Compound	Symmetry	Case	Method	Remark	ω$_{max}$(Γ) [1/cm]	lab value
Al2PAs	P3m1	+1.2% biaxial strain in the (11-20) plane	PBEsol	without LO-TO splitting	404	-
tetragonal Ag$_3$Ti	No. 123	-	PBEsol	without LO-TO splitting	225	-
rock-salt SrTe	Fm-3m	-1% uniaxial strain along [001]	PBEsol	without LO-TO splitting	129	-
B2AsSb	P-4m2	+1.2% biaxial strain in the (001) plane	PBE+D4	without LO-TO splitting	667	-
hexagonal La$_2$O$_3$	No. 164	-	PBEsol	without LO-TO splitting	439	highest zone-centre phonon = 408 cm⁻¹ (single crystal, Raman spectroscopy)
tetragonal CdMgSe$_2$	No. 115	-	PBEsol	without LO-TO splitting	281	-
NbMoGe4	P4/mmm	-	PBE	without LO-TO splitting	242	-
tetragonal Ca$_3$BN$_3$	No. 123	-3.6% (001) biaxial strain, out-of-plane dimension fixed	SevenNet-l3i5 (machine-learned potential)	without LO-TO splitting	1759	-
zinc-blende BeTe	-	external pressure of 0.5 GPa	PBEsol	without LO-TO splitting	477	BeTe (F-43m): highest zone-centre phonon = 461 cm⁻¹ (film, Raman scattering)
cubic AuIr	No. 221	-	BLYP	without LO-TO splitting	147	-
Cu2InGaO4	R-3m	-	PBEsol	without LO-TO splitting	724	-
tetragonal RhO$_2$	No. 136	-	PBE	without LO-TO splitting	711	-
NiAs-type BiNi	-	-	PBEsol	without LO-TO splitting	219	-
rhombohedral GaScN$_2$	No. 166	external pressure of 8 GPa	PBEsol	without LO-TO splitting	666	-
rock-salt MgS	No. 225	external pressure of 5 GPa	PBEsol	without LO-TO splitting	283	MgS (Fm-3m) at ambient pressure: highest zone-centre phonon = 240 cm⁻¹ (infrared spectroscopy)
tetragonal YC$_2$	-	applied [001]–[100] shear of +2.25%	MACE-MPA-0 (machine-learned potential)	without LO-TO splitting	1646	-
tetragonal W$_2$Ta	No. 139	-	PBEsol	without LO-TO splitting	210	-
Na2Te	Fm-3m	-	PBEsol	without LO-TO splitting	156	-
rhombohedral TlYSe$_2$	No. 166	-	PBEsol	without LO-TO splitting	197	-
tetragonal Cu$_2$PtNi	No. 139	-	MACE-MPA-0 (machine-learned potential)	without LO-TO splitting	216	-
B1 SrS	-	external pressure of 1 GPa	PBEsol	without LO-TO splitting	193	SrS (NaCl type, Fm-3m) at ambient pressure: zone-centre TO phonon = 194 cm⁻¹
tetragonal AlTa$_2$Ti	No. 123	-	PBEsol	without LO-TO splitting	299	-
tetragonal Mo$_2$Nb	No. 139	-	PBEsol	without LO-TO splitting	261	-
tetragonal ZrPd$_2$Si$_2$	No. 139	-	PBEsol	without LO-TO splitting	531	-
trigonal In$_3$NP$_2$	No. 156	-	PBEsol	without LO-TO splitting	491	-
rhombohedral IrRu	No. 166	fixed RuNi cell	PBEsol	without LO-TO splitting	316	-
tetragonal TlV$_2$S$_2$	No. 139	-	PBE	without LO-TO splitting	418	-
tetragonal Ti$_3$Ru$_2$	No. 139	-	PBEsol	without LO-TO splitting	331	-
rhombohedral GaInN$_2$	No. 160	-	PET-OMAD-S (machine-learned potential)	without LO-TO splitting	642	-
HfZr3N4	I4/mmm	-	PBEsol	without LO-TO splitting	511	-
tetragonal Al$_4$AsSb$_3$	No. 115	-	PBEsol	without LO-TO splitting	345	-
B2 AlCo	No. 221	-	PBEsol	without LO-TO splitting	342	-